Simulation summary

Formula	Space group	System	Functional	Result	experimental value
TaSe2	Fmm2	-	rVV10	volume 23.1 Å³ per atom	TaSe2 (P63/mmc): volume = 21.67 Å³/atom (diffraction)
LuCuSSe	C2/m	on the lattice of ScCuSSe	GGA-PBEsol	calculated smallest direct gap 0.984 eV	-
Ti5HfC4	P3m1, No. 156	at a pressure of 8 GPa	DFT-LDA	density of states within about 0.2 eV of the Fermi level 0.342 states/eV per atom	-
Mg3Pb3S2Se4	P-3m1, No. 164	-	r²SCAN	hole mass (harmonic mean over directions) 0.240 m_e	-